According to PBE+D3, Mg3Cd (P63/mmc) has a vL of 4.62 km/s, a S-wave velocity VS of 2.60 km/s and a Debye temperature of 313 K. In experiments on it, the Debye temperature is 290 K (measured at about half the Debye temperature). According to SCAN, Cr2AlC MAX phase (P63/mmc) has a vL of 8.11 km/s, a S-wave velocity VS of 5.02 km/s and a Debye temperature of 738 K. Measurements on Cr2AlC (P63/mmc) find a longitudinal speed of sound of 7550 m/s (211 MAX phase), a transverse speed of sound of 4770 m/s (211 MAX phase) and a Debye temperature of 673 K (211 MAX phase, calorimetric). At the revTPSS level, NaCl-type KBr shows a vL of 2.95 km/s, a S-wave velocity VS of 1.68 km/s and a Debye temperature of 163 K. Measurements on it find a longitudinal speed of sound of 3.032 km/s (NaCl structure, polycrystal, derived from elastic constants and density, VRH average), a transverse speed of sound of 1.696 km/s (rock salt, single crystal, 300 K, Hill average of single-crystal constants, ultrasonic pulse) and a Debye temperature of 174 K (calorimetric, limit T to 0 K). At the vdW-DF3-opt2 level, GaP shows a vL of 6.02 km/s, a S-wave velocity VS of 3.55 km/s and a Debye temperature of 425 K. In experiments on it, the longitudinal speed of sound is 6.32 km/s (298 K), the transverse speed of sound is 3.75 km/s and the Debye temperature is 446 K (300 K). At the SCAN level, rock-salt AgBr shows a vL of 3.07 km/s, a S-wave velocity VS of 1.29 km/s and a Debye temperature of 149 K. Measurements on it find a longitudinal speed of sound of 3.06 km/s (low temperature, LA phonon velocity near zone centre) and a Debye temperature of 144 K. According to revPBE+D3, PbTaSe2 (P-6m2) has a vL of 3.20 km/s, a S-wave velocity VS of 1.47 km/s and a Debye temperature of 127 K. When it is measured, the Debye temperature is 145 K (single crystal, calorimetric, low-temperature heat capacity). According to SCAN, YTe3 (Cmcm) has a vL of 3.21 km/s, a S-wave velocity VS of 1.78 km/s and a Debye temperature of 174 K. In experiments on it, the Debye temperature is 183.8 K (single crystal, calorimetric, relaxation calorimetry). According to LAK, W has a vL of 5.29 km/s, a S-wave velocity VS of 2.94 km/s and a Debye temperature of 383 K. Experimentally, it has a longitudinal speed of sound of 5.41 km/s (bulk (plate) velocity, drawn), a transverse speed of sound of 2879 m/s, or 2.879 km/s (bcc, polycrystal) and a Debye temperature of 310 K (approximate value). At the SCAN level, L10 PtHg shows a vL of 3.34 km/s, a S-wave velocity VS of 1.23 km/s and a Debye temperature of 159 K. In the lab, PtHg (tetragonal, P4/mmm) shows a Debye temperature of 206 K (from recoil-free fraction, in two-phase PtHg/Hg2Pt sample, 199Hg Mössbauer spectroscopy). According to optB86b-vdW, hcp Cd (P63/mmc) has a vL of 2.95 km/s, a S-wave velocity VS of 1.45 km/s and a Debye temperature of 171 K. When it is measured, the longitudinal speed of sound is 2780 m/s, or 2.78 km/s (293 K), the transverse speed of sound is 1.5 km/s (polycrystal, 293 K) and the Debye temperature is 165 K (calorimetric, high-temperature value, T > theta/5). According to RPBE, D88 Zr5Si3 has a vL of 6.36 km/s, a S-wave velocity VS of 3.76 km/s and a Debye temperature of 459 K. In experiments on it, the Debye temperature is 434 K (calorimetric, low-temperature specific heat). According to optB88-vdW, α-Sm (R-3m) has a vL of 3.04 km/s, a S-wave velocity VS of 1.74 km/s and a Debye temperature of 179 K. In experiments on it, the longitudinal speed of sound is 2.875 km/s (293 K), the transverse speed of sound is 1.618 km/s (293 K) and the Debye temperature is 169 K (low-temperature limit).